DFT results

Co₃N (P6₃22), (101̄0)-plane biaxial strain: +0.8% / SevenNet-l3i5 (machine-learned potential) / cell volume per atom 9.9 Å³/atom
LiZnFeO₃ (C2) / PET-OMat-S (machine-learned potential) / cell volume per atom 9.6 Å³/atom
XeF2 (I4/mmm), +1.5% uniaxial strain along [001] / DFT (LDA) / cell volume per atom 18.5 Å³/atom
Sc₄RhPd₂Ga (R3̄m) / DFT (PBEsol) / cell volume per atom 17.4 Å³/atom
In₃Te₄ (R3̄m), uniaxially strained by +0.8% along [11̄00] / r2SCAN+D3(BJ) / cell volume per atom 31.1 Å³/atom
HfTi₃C₄ (Pmmm) / DFT (PBEsol) / cell volume per atom 10.9 Å³/atom
tetradymite Bi₂Te₂S / PBEsol+D3(BJ) / cell volume per atom 29.5 Å³/atom; vs observed: volume = 32.48 Å³/atom (diffraction)
Na₂Bi₂O₂SSe (Cmm2), ordered, space group P4mm / DFT (PBEsol) (remark: doubtful: it relaxed to a cell whose proportions differ from the given one's by over 8%) / cell volume per atom 18.8 Å³/atom
Sc₂Ni₂Zn (Immm) / DFT (PBEsol) / cell volume per atom 15.3 Å³/atom
Mo₂CoAl₃ (R3̄m) / DFT (r2SCAN) / cell volume per atom 13.7 Å³/atom
MgMnCu₄Zn₂ (P4/mmm), (100)-plane biaxial strain: +3% / DFT (r2SCAN) / cell volume per atom 13.7 Å³/atom
AgCuF₆ (P312) / PET-MAD-S 1.6 (machine-learned potential) / cell volume per atom 12.1 Å³/atom
CaTiAs2O8 (C2/m) / MACE-MPA-0 (machine-learned potential) / cell volume per atom 13.8 Å³/atom
Y₂GaAlN₄ (C2/m), uniaxially strained by +1% along [010] / DFT (r2SCAN) / cell volume per atom 11.7 Å³/atom
SrAgGe₃ (I4mm) / PET-OMAD-S (machine-learned potential) / cell volume per atom 21.4 Å³/atom
SrGaTaO₅ (C2/c) / PET-OMat-S (machine-learned potential) / cell volume per atom 14.1 Å³/atom
La₂FeRhO₆ (R3̄) / DFT (r2SCAN) / cell volume per atom 12.2 Å³/atom
Ti4Ir2Si3Ge (Imma) / DFT (PBEsol) / cell volume per atom 14.6 Å³/atom
Ta2Co2Al (P4/mbm), +1.5% biaxial strain in the (001) plane / DFT (LDA) / cell volume per atom 13.9 Å³/atom
CO2 (Pbcn) / r2SCAN+rVV10 / cell volume per atom 13.7 Å³/atom; vs observed: CO2 (Pa-3): volume = 14.82 Å³/atom (150 K, diffraction)
Ag₃CuRu₂ (Amm2), (001)-plane biaxial strain: -0.75% / DFT (r2SCAN) / cell volume per atom 15.4 Å³/atom
hexagonal close-packed Ni / DFT (PBEsol) / cell volume per atom 10.4 Å³/atom; vs observed: Ni (Fm-3m): volume = 10.94 Å³/atom (diffraction)
VBr3 (C2/m), spins ferromagnetic / rVV10 / cell volume per atom 27.1 Å³/atom
In₆AlAs₅Sb₂ (R3m) / PET-OMAD-S (machine-learned potential) / cell volume per atom 29.2 Å³/atom